Simulation summary

At the PBEsol level, NiAl intermetallic (P213, #198) shows a bulk modulus of 166 GPa. When NiAl (Pm-3m) is measured, the bulk modulus is 158 GPa.
According to MACE-MPA-0 (machine-learned potential), Ti2Si2O7 (C2/m, #12) has a V/N of 11 A^3/atom.
At the PBEsol level, the magnesium molybdenum phosphide Mg3MoP4 (Pmn21, #31) (-1% uniaxial strain parallel to [100]) shows an E_strained − E_unstrained of 0.239 meV atom⁻¹ and a uniaxial stress (tension positive) of -0.317 GPa.
At the r²SCAN+D3(BJ)-ATM level, the thallium gallium chloride TlGaCl6 (R-3, #148) shows a hole conductivity effective mass (directional harmonic mean) of 1.973 m₀.
At the r²SCAN level, Y4MnFeZn2C2 (I4/mmm) (remark: doubtful) shows a V/N of 18 A^3/atom.
At the PBEsol level, BaCuGa2 intermetallic (R-3m, #166) shows a bulk modulus of 52 GPa.
According to MS-PBEl, the tungsten ruthenium nitride WRuN2 (P3m1, #156) has an in-plane ρλ product of 10.10 10⁻¹⁶ Ω m² and a ρλ product along [001] of 9.275 10⁻¹⁶ Ω m².
According to PBEsol+DMFT, the calcium niobium oxide CaNbO3 (I4/mcm, #140) has a calculated Eg of 0.0 eV.